DFT results

## Ru3PdCo4 in #187
MACE-MPA-0 (machine-learned potential) results
remark: not the ground state
bulk modulus: 211 GPa

## YInPo2 in #166
DFT (PBEsol) results
volume: 34.1 Å³/atom

## TiZrSrBaO6 in #216, +1.5% uniaxial strain parallel to [001]
r2SCAN meta-GGA results
density: 5.641 g/cm³
mean distance to the nearest neighbour: 2.166 Å
shortest distance from Sr to its first shell of neighbours: 2.865 Å
longest distance from Sr to its first shell of neighbours: 2.892 Å
mean transverse strain: -0.332 %

## Sc6AsN5 in #157, under biaxial strain of -0.5% in the (0001) plane
HSE06 hybrid DFT results
volume: 15.7 Å³/atom

## ZnIn2Te2 in #11
HSE06 hybrid DFT results
remark: doubtful: it includes the strain energy of another functional's geometry
formation energy: -0.21 eV/atom

## Na2SrBe2F8 in R-3m, +1.2% shear strain between [11-20] and [1-100]
DD-PBE0 results
calculated smallest direct gap: 13.19 eV

## palladium monosilicide in #221
rev-vdW-DF2 results
formation energy: -0.25 eV/atom
experiment: PdSi (Pnma): formation enthalpy = -57.8 kJ/mol

## Mg4SSe3 in #38, under biaxial strain of +3.6% in the (001) plane
mTASK results
electron effective mass: 0.37 m_e

## TiHf2SSe5 in #156
HSE06+D3 results
calculated band gap: 0.58 eV

## C6H14Se5 in #5, 3 GPa
r²SCAN+D3(BJ) results
remark: doubtful
hole mass (harmonic mean over directions): 1.003 m_e

## Ge2SSe in #31, (010) plane strained biaxially by +1.6%, remaining dimensions unchanged
GW (G0W0 from PBE) results
calculated smallest direct gap: 1.671 eV
experiment: unstrained Ge2SSe (alloy, Pnma): smallest direct gap = 1.38 eV (polarised absorption and photoreflectance)

## orthorhombic tungsten trioxide in #60, (001) plane strained biaxially by -3%, remaining dimensions unchanged
HSE06 hybrid DFT results
calculated band gap: 3.05 eV
experiment: unstrained WO3 (P21/c): band gap = 2.6 eV

## Mo14NbTi in #65, +3% uniaxial strain parallel to [001]
DFT (PBEsol) results
density of states within about 0.4 eV of the Fermi level: 0.603 states/eV per atom
uniaxial stress, positive in tension: 8.054 GPa

## OsCe2LiO6 in #14
HSE06 hybrid DFT results
calculated band gap: 1.16 eV

## Ga3Al3N5As in Pmm2
SevenNet-0 (machine-learned potential) results
remark: doubtful: it relaxed to a cell whose proportions differ from the given one's by over 8%
elastic Debye temperature: 508.3 K

## 1T-niobium disulfide
rVV10 results
bulk modulus: 47 GPa
experiment: NbS2 (phase not stated): bulk modulus = 57 GPa

## NiLaMg in #12, 2 GPa
DFT (PBEsol) results
volume: 21.7 Å³/atom

## AgCoTi6 in #139
AM05 results
density of states within about 0.2 eV of the Fermi level: 1.098 states/eV per atom

## Hg2ZnSeTe2 in P3m1, at 2 GPa
HSE06 hybrid DFT results
calculated smallest direct gap: 0.208 eV

## PbZn5S4Te2 in R3
HSE06 hybrid DFT results
density: 5.087 g/cm³
mean distance to the nearest neighbour: 2.441 Å
lattice constant a: 7.203 Å
lattice constant c: 20.00 Å
mean distance from the Pb site to its 4 nearest neighbours: 2.870 Å

## C20H14F4O4 in #2
r²SCAN+D3(BJ) results
lattice constant c: 10.52 Å
density: 1.580 g/cm³
mean distance to the nearest neighbour: 1.175 Å
shortest distance from C to its first shell of neighbours: 1.078 Å
longest distance from C to its first shell of neighbours: 1.496 Å

## FeCoPt5 in R3m, +0.5% uniaxial strain along [0001]
optPBE-vdW results
density of states within about 0.2 eV of the Fermi level: 1.016 states/eV per atom
spin polarisation near the Fermi level: -21.23 %
largest spin moment on one atom: 2.893 μB

## SrPb2SnTe3S in Pm, -1% uniaxial strain along [100]
HSE06 hybrid DFT results
volume: 33.4 Å³/atom

## PdMnSeS3 in #8, -0.8% uniaxial strain parallel to [010]
r²SCAN+rVV10 results
lattice constant a: 12.45 Å
lattice constant b: 3.463 Å
lattice constant c: 6.036 Å
density: 4.879 g/cm³
mean distance to the nearest neighbour: 2.366 Å
shortest distance from Pd to its first shell of neighbours: 2.385 Å